bcc tantalum metal | r2SCAN+rVV10 | DOS near EF (about ±0.2 eV): 1.245 states/eV per atom | Fermi velocity averaged over the Fermi surface: 6.218 10⁵ m/s
SiGe (space group Ama2), +2% uniaxial strain along [010], other dimensions held | DFT-PBE | E_strained − E_unstrained: 3.769 meV atom⁻¹ | uniaxial stress σ (positive in tension): 2.515 GPa
zinc(II) selenide (space group P63mc), cell parameters taken from ZnS | DFT-PBEsol | wavenumber of the lowest-lying optical phonon at the Brillouin zone centre (negative if imaginary): 26.82 cm^-1 | ⟨ε∞⟩: 7.133 | orientationally averaged refractive index in the long-wavelength limit: 2.671; vs experiment: unstrained ZnSe (F-43m): electronic permittivity 5.9; unstrained ZnSe (phase not stated): refractive index 2.39 (single crystal, at 10600 nm, cubic)
Ge1 O6 Si2 (space group C222), +1% biaxial strain parallel to (100) | HSE06@PBE | calculated VBM–CBM gap: 6.4 eV
InGaAsSb (space group Pmm2), -1.5% biaxial strain in the (001) plane | PET-MAD-S 1.6 (machine-learned potential) | wavenumber of the lowest-lying optical phonon at the Brillouin zone centre (negative if imaginary): 55.99 cm^-1
BiSnSbS4, sheet | DFT-PBEsol | calculated VBM–CBM gap: 0.6 eV
Ga2AlSb3 (space group I-4m2) | HSE06@PBE | calculated minimum direct band gap: 1.021 eV
Fe1 Ga10 Y3 (space group Pmmm) | DFT-PBE | formation energy per atom: -0.4 eV/atom
B2 RuTa | DFT (LDA) | DOS near EF (about ±0.2 eV): 1.498 states/eV per atom | Fermi velocity averaged over the Fermi surface: 3.609 10⁵ m/s
WMo3S8 (space group Pmm2) | GFN1-xTB (tight binding) (remark: doubtful: it relaxed to a cell whose proportions differ from the given one's by over 8%; without LO-TO splitting) | top zone-centre optical mode: 429 cm^-1
Ga1 In3 O6 (space group R32), ordering with R32 symmetry, 38% of pairs unlike | DFT-PBE | ΔE relative to the R3 configuration: 0.368 meV atom⁻¹
YSc2In2N5 (space group P-1) | r2SCAN+rVV10 (remark: doubtful: it includes the strain energy of another functional's geometry) | formation energy per atom: -1.3 eV/atom
SnGeTe2 (space group Cm), +2.25% biaxial strain in the (001) plane | DFT-PBEsol (remark: doubtful: the gap is so narrow that the bands may be crossed or inverted) | calculated VBM–CBM gap: 0.1 eV
Mg5Zn2O7 (space group R-3m), -2.25% uniaxial strain along [11-20] | rigid-ion Morse (force field) | volume: 9 Å^3/atom
C1 N3 Ti4 (space group Cmmm), +1% biaxial strain parallel to (001) | DFT-r2SCAN | volume: 10 Å^3/atom
Hg1 Mn1 S2 (space group R3m) | DFT-PBEsol (remark: not the ground state) | net magnetic moment μ: 1.2 μB per atom
TiMoS4 (space group P-6m2), at 6 GPa | rev-vdW-DF2 | D(EF): 0.301 states/eV per atom
Fe2 Mn1 Si1 (space group R-3m), -2% biaxial strain parallel to (11-20) | DFT-PBE (remark: doubtful) | volume: 11 Å^3/atom; vs experiment: unstrained Fe2 Mn1 Si1 (Fm-3m): volume 10.92 Å³/atom (diffraction)
Mo1 Nb1 O8 V2 (space group Cmmm), uniaxial [001] strain of +0.8% | DFT-PBEsol | volume: 11 Å^3/atom
Hg1 Se1 Te1 Zn1 (space group P3m1) | Stillinger-Weber (force field) | volume: 28 Å^3/atom
Ag3 Cu1 In4 (space group Pmm2), +1.5% biaxial strain parallel to (001) | DFT (LDA) | DOS near EF (about ±0.2 eV): 0.359 states/eV per atom
Ca2 Hf1 O6 Sn1 (space group Fm-3m) | revPBE | formation energy per atom: -2.6 eV/atom
Cu1 Ir1 (space group C2/m) | r2SCAN+D3(BJ) | DOS near EF (about ±0.2 eV): 1.200 states/eV per atom
F8 Li6 Mg1 (space group Fm-3m), +2% biaxial strain parallel to (110) | HSE06@PBE | calculated minimum direct band gap: 10.46 eV